Computed values

We ran r2SCAN+rVV10 on α-Zn2V2O7 (C2/c, No. 15) and found that its bulk elastic modulus is 61 GPa. In the lab, Zn2V2O7 (C2/c) shows a bulk modulus of 58 GPa (powder, synchrotron XRD under pressure). We ran r²SCAN on SrIr2 (Fd-3m) and found that its magnetic moment is 0.16 μB/atom. We ran r²SCAN on TlBaF5 (R-3, No. 148) and found that its magnetic moment is 0.00 μB/atom. When In2Se3 (Fddd, No. 70) is calculated with r2SCAN+rVV10, the magnetic moment is 0.00 μB/atom. We ran r²SCAN on ZnAl2SiN4 (I-4) and found that its mass per unit volume is 4.10 g/cc and its crystal binding energy relative to isolated atoms is 5.32 eV per atom. When the Pb5Zr2Ti3O15(010) surface (Pmm2, No. 25) is calculated with r²SCAN, the E_surf is 0.74 J/m^2. When bridgmanite (MgSiO3) (Pnma) is calculated with r²SCAN, the mass per unit volume is 4.10 g/cc, the E_compound − E_competing phases is 201 meV atom⁻¹ and the crystal binding energy relative to isolated atoms is 5.85 eV per atom. Measurements on it find a density of 4.11 g/cm³ (orthorhombic perovskite, synthesized at high pressure). We ran r²SCAN on the (011) surface of Sc2Ti6WN9 (P1) and found that its E_surf is 1.37 J/m^2.